Computed values

Formula; Symmetry; System; Theory; Remark; Result; expt.
Li2Mn3Te4; C2/m; -; r2SCAN+rVV10; -; "crystal density 4.81 g/cm3; energy relative to competing phases 43 meV/atom; cohesion energy 3.36 eV atom⁻¹"; -
Hf7B4N5; #166; -; PBE; -; V/N 11.1 Å^3/atom; -
K2RuSbO6; #195; -; r2SCAN; the magnetic order is undecided; net magnetization 0.10 Bohr magnetons per atom; -
Ba(OH)2·H2O; #8; -; r2SCAN+rVV10, at 300 K with vibrations; -; equilibrium volume at 300 K (r2SCAN + phonons) 10.29 Å^3/atom; -
MgBeF4; #141; -; r2SCAN; -; net magnetization 0.00 Bohr magnetons per atom; -
Tl2HfBr6 (thallium hafnium bromide); #225; -; PBE; -; V/N 34.7 Å^3/atom; -
CaNH (calcium imide); #62; start: HSE06; G0W0 from HSE06; -; "lowest direct HSE06+G0W0 bandgap 4.64 eV; E_g^dir − E_g (HSE06+G0W0) 0.04 eV"; -
RbTaOF4; #71; -; r2SCAN+rVV10; -; formation energy -3.39 eV atom⁻¹; -
Cs2MnCl6; #225; -; r2SCAN+U+rVV10; -; V/N 28.6 Å^3/atom; -
Gd5CuSb3; #193; -; PBE; -; formation energy -0.87 eV atom⁻¹; -
LaCoAl4; #51; -; r2SCAN; -; formation energy -0.50 eV atom⁻¹; -
Tl2HgSiTe4; #21; -; r2SCAN+rVV10; -; compression modulus 32 GPa; -
ScHf3AuZn; #99; -; r2SCAN; -; compression modulus 113 GPa; -
Sr2Fe2O5; #43; -; r2SCAN+U; -; formation energy -2.29 eV atom⁻¹; Sr2Fe2O5 (Ima2): formation enthalpy = -509.6 kcal/mol (298 K)
TaPb2; #139; -; r2SCAN; -; "largest atom-resolved magnetic moment 1.00 μ_B; μ_0M_s 0.18 T; modulus of the electron spin polarization P(E_F) 34 %; E(lowest non-FM order) − E(FM) 80.8 meV per magnetic atom"; -
CsPdCl3; #72; -; r2SCAN+rVV10; -; "crystal density 3.86 g/cm3; energy relative to competing phases 38 meV/atom; cohesion energy 3.22 eV atom⁻¹"; -
CaBe2As2; #164; -; diffusion Monte Carlo on cohesion (with LDA's fixed nodes); -; DMC atomization energy per atom 3.58 eV atom⁻¹; -
AgAuHgP2; #63; -; r2SCAN+rVV10; -; E 57.6 GPa; -
Co2TiTa2Te4; #164; -; r2SCAN+rVV10; -; formation energy -0.34 eV atom⁻¹; -
Ba2Ni3Sb4; #72; -; r2SCAN+rVV10; -; "crystal density 7.02 g/cm3; cohesion energy 4.01 eV atom⁻¹; density of states at the Fermi level 0.597 per eV per atom"; -
RbThF5; #63; -; r2SCAN; -; V/N 16.7 Å^3/atom; -
thiogallate-type cadmium aluminum selenide; -; -; HSEsol; -; V/N 25.2 Å^3/atom; volume = 25.20 Å³/atom (diffraction)
Bi2ScO4Cl; #123; -; HSE06; -; calculated energy band gap 2.63 eV; -
RaBaFe4O8; P-4; -; r2SCAN+U; -; "crystal density 4.79 g/cm3; energy relative to competing phases 54 meV/atom"; -
NaGeP; #186; -; HSE06; -; calculated energy band gap 1.12 eV; -
Co2(PO4)Cl; I41/amd; -; r2SCAN+U+rVV10; -; "largest atom-resolved magnetic moment 2.60 μ_B; μ_0M_s 0.00 T; E(lowest non-FM order) − E(FM) -24 meV per magnetic atom"; -
Cs3LaF6; #225; -; PBE; -; calculated smallest valence-to-conduction band separation at the same k-point 5.33 eV; -
Mn2Fe2O5; #12; -; r2SCAN; -; V/N 10.9 Å^3/atom; -
Bi2FeCrO6 (bismuth iron chromium oxide); #12; -; r2SCAN+U; -; formation energy -1.68 eV atom⁻¹; -
Li2MgPtSi; #160; -; r2SCAN; -; formation energy -0.46 eV atom⁻¹; -
RbMnCrS2; P42/mmc; -; r2SCAN; -; "largest atom-resolved magnetic moment 3.83 μ_B; μ_0M_s 0.00 T"; -
U2W2C3; #12; -; r2SCAN; -; formation energy -0.20 eV atom⁻¹; -